Calculated properties

We ran DFT (PBEsol) on CaO2S [#41] and found that its E_form is -1.90 eV/atom.

We ran rev-vdW-DF2 on AlCa3Mg2 [#123] (remark: doubtful: it includes the strain energy of another functional's geometry) and found that its E_form is -0.17 eV/atom.

When dimagnesium tricarbide (Mg2C3) [#58] (under biaxial strain of -3.6% in the (001) plane, other dimensions fixed) is calculated with PET-OMat-S (machine-learned potential), the elastic strain energy is 26.68 meV atom⁻¹ and the average in-plane stress (tensile positive) is -9.741 GPa.

We ran DFT (PBEsol) on HgCd3SeTe3 [P3m1] and found that its E_form is -0.35 eV/atom.

When BiGaO6S [#149] is calculated with optB86b-vdW, the hole effective mass mh* harmonically averaged over directions is 0.648 m_e.

When moly disulfide (MoS2) [#187] is calculated with revPBE0, the calculated direct band gap is 2.840 eV.

When GeSeSnTe [#26] is calculated with optB86b-vdW, the E_form is -0.23 eV/atom.

We ran PET-OMat-S (machine-learned potential) on B8HfV3 [#191] and found that its G_Hill is 230.1 GPa, its E_Hill is 533.2 GPa, its second-order elastic constant C11 is 626.0 GPa, its second-order elastic constant C12 is 100.6 GPa, its second-order elastic constant C13 is 115.1 GPa and its second-order elastic constant C33 is 451.9 GPa.

We ran PET-OMAD-S (machine-learned potential) on AlRbSi [#187] and found that its G_Hill is 24.13 GPa, its E_Hill is 57.35 GPa, its second-order elastic constant C11 is 99.85 GPa, its second-order elastic constant C12 is 29.04 GPa, its second-order elastic constant C13 is 5.31 GPa and its second-order elastic constant C33 is 37.51 GPa.

When monoclinic CdH2O2 (under biaxial strain of +3% in the (001) plane, other dimensions fixed) is calculated with evGW@r²SCAN, the calculated energy band gap is 4.49 eV. Experiment gives CdH2O2 (P-3m1) a band gap of 4.45 eV (nanostructure, 40 nm, optical absorption).

We ran DFT (PBEsol) on AuF4Sc [#123] and found that its volume per atom is 12.8 Å³ per atom.

When As2P2SiSnZn2 [#1] is calculated with DFT (PBEsol), the ω_max(Γ) of the simulation cell is 448.2 cm-1 and the ΔH_mix relative to Zn2SnSiAs4 (I-4) and Zn2SnSiP4 (I-4) is 2.592 meV atom⁻¹.